DFT results

Crystal & Symmetry & Case & Method & Remark & Result & lab value \\
\hline
CsBaSb & P6_3/mmc & - & r²SCAN, without spin-orbit coupling & - & CBM effective mass 0.33 m_0 & - \\
BaSr & Pm-3m & - & r²SCAN & - & photon-energy span of the optically clear window above the lowest-lying plasmon mode 0.00 eV; energy width of the hyperbolic regime 0.00 eV; C* 13; CIELAB L* 82; a* (+ red, − green) 0.00; colour coordinate b* 13 & - \\
wurtsalt ZnZrN2 & P3m1 & - & HSE06 & - & calculated bandgap 3.2 eV & - \\
Na3SbS4 & I-43m & - & r²SCAN+rVV10 & without LO-TO splitting & highest optical phonon frequency at Γ 379 1/cm & - \\
ScInCl6 & R3 & - & r²SCAN+rVV10 & - & calculated bandgap 3.9 eV & - \\
RhAsTe & P2_13 & - & r²SCAN+rVV10 & - & average volume per atom 20 Å³/atom & - \\
AgC4N3 & Ima2 & - & r²SCAN & - & average volume per atom 16 Å³/atom & - \\
BaTlSn & P3m1 & - & r²SCAN & - & volumetric mass density 7.05 g/cm³; decomposition energy ΔE_d (compound minus competing phases) 28 meV per atom; E_coh per atom 3.04 eV per atom; D(E_F) 0.41 per eV per atom & - \\
Lu2BC2 & I4/mmm & wavelength: 633, thickness: 10 & PBE, from the optical spectrum & - & intraband plasma energy ħω_p 4.06 eV & - \\
Tl2Ba2O5 & Pnma & - & r²SCAN, of the electrons alone, at long wavelengths & - & n 2.340; Δn 0.108 & - \\
AgAlS2 & P-4m2 & - & HSE06 & - & calculated smallest direct gap 2.74 eV & AgAlS2 (I-42d): band gap = 3.13 eV (single crystal, room-temperature gap) \\
PaP3 & P6_3/mmc & - & r²SCAN & - & magnetization M 0.0 μB/atom & - \\
Li2ThP2 & P-3m1 & - & r²SCAN & - & calculated smallest direct gap 1.71 eV & - \\
InGa11B4O24 & Pm & - & r²SCAN & - & separation ΔE between the top valence band and the next lower band at the hole band edge 0.00 eV; closest approach in energy of the next band to the lowest conduction band in the vicinity of the CBM 1.95 eV; minimum splitting between the top two valence bands near the VBM 0.00 eV; energy separation between the CBM and the opposite-spin conduction band edge 0.00 eV; energy separation between the VBM and the opposite-spin valence band edge 0.00 eV & - \\
Na2MoSe4 & I-42m & - & HSE06 & - & calculated bandgap 1.1 eV & - \\
RhIrCuSn & F-43m & - & PBEsol & - & volumetric mass density 13.63 g/cm³; D(E_F) 0.37 per eV per atom & - \\